GeSi [P-3m1, no. 164] by DFT (PBEsol) (remark: without LO-TO splitting) -> maximum zone-center phonon frequency (no LO-TO splitting) 472 cm-1 [experiment: Si0.5Ge0.5 (diamond-type random alloy, Fd-3m): highest zone-centre phonon = 490 cm⁻¹ (film, 300 K, Raman scattering)]
C16H2Br2F10N4 [P-1], at 2 GPa by rVV10 -> mean atomic volume 11.0 Å³/atom [experiment: C16H2Br2F10N4 (P-1) at ambient pressure: volume = 12.45 Å³/atom (100 K, diffraction)]
PdAu3Ga6 [P3m1], at 8 GPa by DFT (PBEsol) -> D(E) averaged from about 0.2 eV below to about 0.2 eV above EF 0.287 states/eV per atom
C3Cu2S3 [P-1, no. 2] by DFT (PBEsol) -> formation energy 0.03 eV per atom
Ag9Li [Pmmm, no. 47], using the Ag9Cu cell parameters by DFT-LDA (remark: doubtful: the k-mesh, or the interpolation on it, may be too coarse) -> D(E) averaged from about 0.2 eV below to about 0.2 eV above EF 0.260 states/eV per atom
Hg4PbSe4Te [Imm2, no. 44] by optPBE-vdW -> formation energy -0.12 eV per atom
Ge3Mg2 [C2/m, no. 12] by HISS -> mean atomic volume 19.3 Å³/atom
Ga5HfMn2 [I4/mmm, no. 139], AFM, alternating (100) planes by BEEF-vdW (remark: doubtful: it includes the strain energy of another functional's geometry) -> energy referenced to the solution from a ferromagnetic initial guess 212.2 meV per Mn atom
LaYAg3Zn [Cm], -2% biaxial strain in the (100) plane by SevenNet-l3i5 (machine-learned potential) -> mean atomic volume 22.8 Å³/atom
Al4Ga2PSb5 [P3m1, no. 156] by r2SCAN meta-GGA -> electron effective mass m* 0.18 m_0
Zr4S2Se5Te [P3m1] by HSE06+D3(BJ) (remark: doubtful: it includes the strain energy of another functional's geometry) -> formation energy -1.54 eV per atom
CsKSeTe [P3m1, no. 156], using the CsRbTeSe cell parameters by PBEsol+D3(BJ) -> electron effective mass m* 0.35 m_0
Sn2P3O10 [Cm] by r2SCAN meta-GGA -> mean atomic volume 13.0 Å³/atom
CdCl6Ti [R-3, no. 148] by r2SCAN meta-GGA -> mass density 3.277 g/cm^3, mean nearest-neighbour distance 2.387 Å, a 6.205 Å, lattice constant c 17.01 Å, average nearest-neighbor distance at the 6-coordinate Ti site 2.350 Å
Nb2SSe [Cm, no. 8], +2% biaxial strain parallel to (001), zero out-of-plane strain by AM05 -> D(E) averaged from about 0.4 eV below to about 0.4 eV above EF 0.682 states/eV per atom
Ta3Ti2W3 [Immm, no. 71], +1.6% [001] uniaxial strain by HISS -> mean atomic volume 16.9 Å³/atom
mercury(II) chloride (HgCl2) [P-3m1, no. 164] by PET-MAD-S 1.6 (machine-learned potential) (remark: doubtful: it includes the strain energy of another functional's geometry) -> E − E(Pnma) 44.41 meV atom⁻¹
Cl6Li2RbY [R-3, no. 148] by DFT (PBEsol) -> elastic tensor component C33 24.37 GPa, elastic tensor component C44 5.53 GPa, isotropic Poisson ratio (VRH) 0.282, aggregate compressional wave velocity VP 3.374 km/s, S-wave velocity of the polycrystalline material 1.859 km/s, Debye temperature from elastic wave velocities 202.3 K
RhSn2 [Cmce, no. 64], +1% [100] uniaxial strain by HSE12 -> strain energy Es 0.825 meV atom⁻¹, uniaxial tensile stress (negative in compression) 1.512 GPa
Ag6Cu2Zn [Fmmm, no. 69] by HSE06 hybrid DFT -> formation energy 0.02 eV per atom
O5PdS2 [C2/c, no. 15], -1.2% isotropic strain within the (010) plane by r2SCAN+rVV10 -> mean atomic volume 13.9 Å³/atom
CsHMoO9P2 [P21/c, no. 14] by HSE06 hybrid DFT -> computed smallest direct gap 4.874 eV, Voigt–Reuss–Hill shear modulus 10.53 GPa, polycrystalline Young's modulus (Hill) 26.62 GPa, isotropic Poisson ratio (VRH) 0.264, aggregate compressional wave velocity VP 3.215 km/s, S-wave velocity of the polycrystalline material 1.821 km/s
Cu12Ga3Ge [Fmm2, no. 42], -0.5% isotropic strain within the (100) plane by r2SCAN meta-GGA -> mean atomic volume 12.1 Å³/atom
Sc3PtMn2 [P4/mmm] by DFT (PBEsol) -> magnetic moment per atom 0.53 μB per atom
GePrTi [P4/nmm, no. 129], +2.4% isotropic strain within the (100) plane by SevenNet-l3i5 (machine-learned potential) -> strain energy Es 7.456 meV atom⁻¹, avg. in-plane stress (+ = tension) 2.134 GPa
Au4ScSr2YZn4 [C2/m, no. 12] by BLYP -> computed electronic band gap 0.00 eV
Nb3Ru5Ni4 [Pmmm], -3% biaxial strain in the (100) plane by r2SCAN meta-GGA -> mean atomic volume 13.0 Å³/atom
La3LuO9Sc2 [P3m1, no. 156] by SevenNet-0 (machine-learned potential) -> mean atomic volume 14.1 Å³/atom
Sn4Si7C [P3m1] by GFN1-xTB (tight binding) -> mean atomic volume 23.0 Å³/atom
CsMoSeO6 [P312] by DFT (PBEsol) -> mean atomic volume 16.9 Å³/atom
AlSe2 [P63/mmc, no. 194] by r2SCAN+rVV10 (remark: doubtful: it includes the strain energy of another functional's geometry) -> E − E(P1) 231.5 meV atom⁻¹
Pd2Pt6Si [Immm, no. 71] by LDA (VWN) -> D(E) averaged from about 0.2 eV below to about 0.2 eV above EF 1.054 states/eV per atom